First-principles data

tetragonal RhNiZn2 [P4/mmm, no. 123] / HSE03 / V/N 12.7 A^3/atom
rhombohedral BAs [R-3m, no. 166] / OFR2 / V/N 13.9 A^3/atom; vs experimental value: BAs (F-43m): volume = 13.63 Å³/atom (diffraction)
Nb3W [Pm-3n] / vdW-DF3-opt2 / V/N 17.5 A^3/atom
tetragonal Sr4Sc4In3Ga [I4mm, no. 107], +1% uniaxial strain parallel to [110] / GGA-PBEsol / V/N 30.4 A^3/atom
orthorhombic Cs4AgI3 [Cmmm, no. 65], under 2 GPa / LDA / V/N 45.7 A^3/atom
monoclinic MgSc2In3 [P2/m, no. 10] / HSE / V/N 22.3 A^3/atom
wurtzite GaP, +0.8% uniaxial strain parallel to [11-20] / GFN1-xTB (tight binding) / V/N 22.6 A^3/atom; vs experimental value: unstrained GaP (F-43m): volume = 20.24 Å³/atom (diffraction)
tetragonal CaF2 [P4_2/mnm, no. 136] / GGA-PBEsol / V/N 15.7 A^3/atom; vs experimental value: CaF2 (Fm-3m): volume = 13.59 Å³/atom (diffraction)
Cu2GeSe3 [P31m] / PET-OMat-S (machine-learned potential) / V/N 22.6 A^3/atom; vs experimental value: Cu2GeSe3 (Cc): volume = 21.48 Å³/atom (293 K, diffraction)
orthorhombic Cd2Zn3S5 [Imm2, no. 44] / r²SCAN+rVV10 / V/N 21.4 A^3/atom
orthorhombic S [C222_1, no. 20] / BEEF-vdW / V/N 30.8 A^3/atom; vs experimental value: S (Fddd): volume = 25.52 Å³/atom (diffraction)
cubic WO2 [Fm-3m, no. 225], -0.5% biaxial strain parallel to (001) / r²SCAN / V/N 9.8 A^3/atom; vs experimental value: unstrained WO2 (P21/c): volume = 11.09 Å³/atom (diffraction)